Crystal, Space group, Case, measured, Method, Remark, Result
Hf2CN4, P-3m1, +1% uniaxial strain along [0001], -, vdW-DF-cx, -, "energy relative to the unstrained cell 1.013 meV/atom; uniaxial stress, positive in tension 2.725 GPa"
In4Se3S3, Cm, -, -, rVV10, -, hole mass (harmonic mean over directions) 0.681 m_e; highest zone-centre vibration of the computed cell 271.9 cm⁻¹; energy of mixing from In2S3 and In2Se3 in the Cm structure 6.244 meV/atom
Hf2N2S, P63/mmc, -, -, DFT-r2SCAN, -, mean electron effective mass 0.44 electron masses
RuAl, P4/mmm, -, "RuAl (Pm-3m): formation enthalpy = -120 kJ/mol, or -0.64 eV/atom", PET-OMat-S (machine-learned potential), -, formation energy -0.63 eV per atom
hexagonal FeGe, P6/mmm, -3% (10-10) biaxial strain, "unstrained FeGe (hexagonal kagome (CoSn type), P6/mmm): band gap = 0 eV (metallic, no gap)", AM05+SOC, -, calculated band gap 0.00 eV
Co3IrSb4Te4, R3, -, -, DFT-r2SCAN, -, calculated band gap 0.47 eV
SrBiAsO6, P312, -1.2% biaxial strain in the (0001) plane, -, BLYP, -, "energy relative to the unstrained cell 3.494 meV/atom; mean in-plane stress, positive in tension -2.890 GPa"
SrSc2O4, Ama2, -0.5% (010) biaxial strain, -, MACE-MPA-0 (machine-learned potential), -, "energy relative to the unstrained cell 0.256 meV/atom; mean in-plane stress, positive in tension -0.463 GPa"
orthorhombic tridymite (SiO2), C2221, uniaxial strain ∥ [100]: +0.8%, -, DFT-HSE06, -, longest distance from Si to its first shell of neighbours 1.610 Å; mean transverse strain 0.171 %
YP5, P21/m, +1.6% uniaxial strain along [010], -, DFT-HSE06, -, "calculated smallest direct gap 1.336 eV; energy relative to the unstrained cell 2.616 meV/atom; uniaxial stress, positive in tension 2.590 GPa"
K3AgC4N4, R3c, -, -, PET-OMat-S (machine-learned potential), -, elastic constant C44 4.60 GPa; Poisson's ratio (Hill average) 0.369; longitudinal speed of sound in a polycrystal 3.364 km/s; transverse speed of sound in a polycrystal 1.531 km/s; elastic Debye temperature 185.3 K
MnPt5, Cmmm, -, -, DFT (LDA), doubtful: it includes the strain energy of another functional's geometry, formation energy -0.13 eV per atom
SiSn, P63mc, under 4 GPa pressure, -, DFT-PBEsol, -, lowest optical phonon at the zone centre (negative if imaginary) 35.55 cm⁻¹
SrCoO6I, P312, -, -, DFT-r2SCAN, without LO-TO splitting, highest zone-center phonon frequency 708 cm⁻¹
Cu2SiS3, Imm2, -, -, MS1, -, mean electron effective mass 0.41 electron masses
CaNiAg, Imma, -, -, MACE-MPA-0 (machine-learned potential), without LO-TO splitting, highest zone-center phonon frequency 181 cm⁻¹
CuAgWS4, I222, -, -, vdW-DF3-opt1, -, hole mass (harmonic mean over directions) 0.965 m_e; highest zone-centre vibration of the computed cell 443.6 cm⁻¹
Al2Cl2I3Br, P1, -, -, vdW-DF3-opt1, -, energy of mixing from AlClBr2 and AlClI2 in the P1 structure 9.081 meV/atom
TiNiAl, P63/mmc, -, -, DFT-r2SCAN, -, density of states within about 0.2 eV of the Fermi level 0.757 states/eV per atom
MgCdSnS3, P3m1, +1% (11-20) biaxial strain, -, DFT-PBEsol, -, "energy relative to the unstrained cell 1.542 meV/atom; mean in-plane stress, positive in tension 1.201 GPa"
HfTiSi2O8, I-4m2, on the lattice of HfSnSi2O8, -, PBEsol+DMFT, -, calculated band gap 3.87 eV
Ba2RuInO6, Fm-3m, -, -, DFT-r2SCAN, not the ground state; without LO-TO splitting, highest zone-center phonon frequency 762 cm⁻¹
GaS, R-3m, applied [1-100]–[0001] shear of +2.25%, "unstrained GaS (P63/mmc): electron mobility = 12 cm²/(V s) (Hall mobility), hole mobility = 80 cm²/(V s) (295 K)", PBEsol on HSE06 bands + SOC, -, electron mobility at 300 K (mean over directions) 77.45 cm²/(V s); hole mobility at 300 K (mean over directions) 67.96 cm²/(V s)
AlYZn4, P6/mmm, -, -, DFT-HSE06, -, bulk modulus 75 GPa
BaYSe2F, P4/mmm, -2% (001) biaxial strain, -, GW (G0W0 from r2SCAN), -, calculated band gap 2.94 eV
MgAcSnBr, R-3m, -, -, RS-DDH, -, calculated band gap 1.14 eV
SiGeO4, Pnc2, -, -, DFT-r2SCAN, -, density 5.441 g/cm³; mean distance to the nearest neighbour 1.779 Å; lattice constant a 4.632 Å; lattice constant b 4.193 Å; lattice constant c 5.176 Å; mean distance from Ge to its 6 nearest neighbours 1.877 Å
InAl3Ga3P4Sb3, Cm, -1.5% biaxial strain in the (001) plane, -, DFT-PBEsol, -, "energy relative to the unstrained cell 4.133 meV/atom; mean in-plane stress, positive in tension -1.846 GPa"
NaLiCa2AsP, Pmm2, 1 + 1 superlattice, -, DFT (LDA), doubtful: it includes the strain energy of another functional's geometry, formation energy -0.93 eV per atom
Mg4IrMn, I422, -, -, PBEsol+DMFT, -, largest lasting moment of a d shell in the paramagnet 3.402 μB; largest instantaneous moment of a d shell 3.518 μB
BaBi2S4, R-3m, at the lattice parameters of SrBi2S4, -, r2SCAN+rVV10+SOC, -, calculated smallest direct gap 0.499 eV
Li2MgBr4, Cmmm, applied [100]–[001] shear of +0.75%, -, LAK, -, energy relative to the unstrained cell 0.042 meV/atom; shear stress 0.075 GPa